Calculated properties

HSE06+D3(BJ) predicts that hexagonal ordered W0.5Mo0.5S2 (P-6m2) (+3% biaxial strain in the (0001) plane) has a calculated band gap of 0.73 eV. In experiments on unstrained W0.5Mo0.5S2 (alloy, P63/mmc), the band gap is 1.4 eV (photoluminescence at ambient conditions).
DD-RSH-CAM predicts that tetragonal Ti2CaSrN4 (P4mm) has a calculated band gap of 2.18 eV.
WC predicts that hexagonal Pt3Nb (P63/mmc) has a calculated band gap of 0.00 eV.
M11 gives IrPTe (P213) a calculated band gap of 6.11 eV.
DD-PBE0 gives trigonal InSc2N3 (P-3m1) (+1% uniaxial strain along [0001], other dimensions held) a calculated band gap of 1.69 eV.
GGA-PBEsol gives Li6PO5Cl (F-43m) a calculated band gap of 5.45 eV.
TASK predicts that trigonal Sn2SiS2Se4 (P3m1) (at 3 GPa) has a calculated band gap of 0.96 eV.
HSE gives rhombohedral IrRbS2 (R-3m) a calculated band gap of 2.28 eV.
LAK gives cubic AlMn2Mo (Fm-3m) (-1.5% biaxial strain in the (001) plane) (remark: doubtful) a calculated band gap of 0.00 eV.
r²SCAN predicts that PbSnO3 (Cmcm) has a calculated band gap of 2.48 eV. When PbSnO3 (Fd-3m) is measured, the band gap is 2.8 eV (powder, UV-vis diffuse reflectance).
HSE12s gives tetragonal GaNiPt2 (P4/mmm) (+4.5% shear strain between [001] and [100]) a calculated band gap of 0.00 eV.
B3PW91 gives monoclinic ordered Cd0.5Hg0.5Se (Cm) (-1.5% biaxial strain in the (001) plane) a calculated band gap of 0.89 eV.
rev-vdW-DF2 gives rhombohedral BSe (R-3m) (+0.8% biaxial strain in the (0001) plane) a calculated band gap of 1.64 eV.
HISS predicts that cubic CoRu7 (Fm-3m) has a calculated band gap of 0.00 eV.
GFN1-xTB (tight binding) gives trigonal Al2B6N5P3 (P3m1) (-4.5% biaxial strain in the (0001) plane) a calculated band gap of 0.00 eV.
LDA predicts that orthorhombic NaBO2 (Cmc21) (-1.5% uniaxial strain along [010]) (remark: doubtful: it relaxed to a cell whose proportions differ from the given one's by over 8%) has a calculated band gap of 4.36 eV.